Simulation summary

According to PET-OMat (a learned potential that was trained on PBE), at its own relaxed structure and not DFT's, Heusler Ni2NbGa [Fm-3m] has a mean atomic volume of 13.4 A^3/atom.

According to vdW-DF3-opt2, Ni31Si12 [P321] has a mean atomic volume of 10.8 A^3/atom. Experiment gives it a volume of 11.01 Å³/atom (diffraction).

According to vdW-DF-cx, γ-CuCl has a mean atomic volume of 18.9 A^3/atom. Measurements on it find a volume of 19.90 Å³/atom (diffraction).

According to PBE0, In4Te3 (indium telluride) [Pnnm] has a mean atomic volume of 33.3 A^3/atom. In the lab, it shows a volume of 31.62 Å³/atom (diffraction).

According to HSE, zincospiroffite (Zn2Te3O8) has a mean atomic volume of 15.2 A^3/atom. In experiments on Zn2Te3O8 (C2/c), the volume is 14.82 Å³/atom (diffraction).

At the GGA-PBE level, Os2Si3 [Pbcn] shows a mean atomic volume of 14.2 A^3/atom. Experiment gives it a volume of 13.74 Å³/atom (diffraction).

According to r2SCAN0, orthorhombic Sb2Se3 has a mean atomic volume of 29.5 A^3/atom. When it is measured, the volume is 27.09 Å³/atom (diffraction).

At the B3LYP level, antifluorite Be2B shows a mean atomic volume of 7.9 A^3/atom. Experiment gives it a volume of 8.49 Å³/atom (diffraction).

At the revTPSS level, wakefieldite (YVO4) shows a mean atomic volume of 13.4 A^3/atom. As measured, YVO4 (I41/amd) has a volume of 13.28 Å³/atom (diffraction).

At the B3LYP level, coloradoite (HgTe) shows a mean atomic volume of 37.7 A^3/atom. Measurements on it find a volume of 33.50 Å³/atom (diffraction).

According to PBE0, spinel MnFe2O4 [Fd-3m] has a mean atomic volume of 11.0 A^3/atom. In the lab, MnFe2O4 (Fd-3m) shows a volume of 10.96 Å³/atom (diffraction).

At the RPBE level, tetragonal Fe2B [I4/mcm] shows a mean atomic volume of 9.2 A^3/atom. In experiments on Fe2B (I4/mcm), the volume is 9.24 Å³/atom (diffraction).

At the r²SCAN level, RbBO2 [R-3c] shows a mean atomic volume of 16.1 A^3/atom. Measurements on RbBO2 (R-3c) find a volume of 16.12 Å³/atom (293 K, diffraction).

At the OFR2 level, P2Se5 [P21/c] shows a mean atomic volume of 26.4 A^3/atom. Experiment gives P2Se5 (P21/c) a volume of 26.97 Å³/atom (295 K, diffraction).

According to LAK, chrysoberyl (BeAl2O4) has a mean atomic volume of 8.2 A^3/atom. Measurements on it find a volume of 8.16 Å³/atom (diffraction).

At the optB88-vdW level, chalcopyrite CdSiAs2 shows a mean atomic volume of 24.5 A^3/atom.